DFT results

## FeIr2Al4 (P4/mmm)
DFT (r2SCAN) results
volumetric mass density: 9.141 g/cc
nearest-neighbor distance averaged over all atoms: 2.503 angstrom
unit-cell edge length a: 5.836 angstrom
cell length c: 5.848 angstrom

## MgCdMn2Te4 (R3m)
PBEsol+DMFT results
remark: not the ground state
calculated bandgap energy: 1.48 eV

## γ-indium monoselenide, (10-10) in-plane biaxial strain of +2.4%, no out-of-plane cell relaxation
r2SCAN+D3(BJ) results
calculated bandgap energy: 0.77 eV
lab value: unstrained InSe (R3m): band gap 1.26 eV (300 K, Photoluminescence)

## C5H8S3 (C2/c)
TASK results
remark: doubtful
orientationally averaged effective hole mass (harmonic average): 3.917 m_e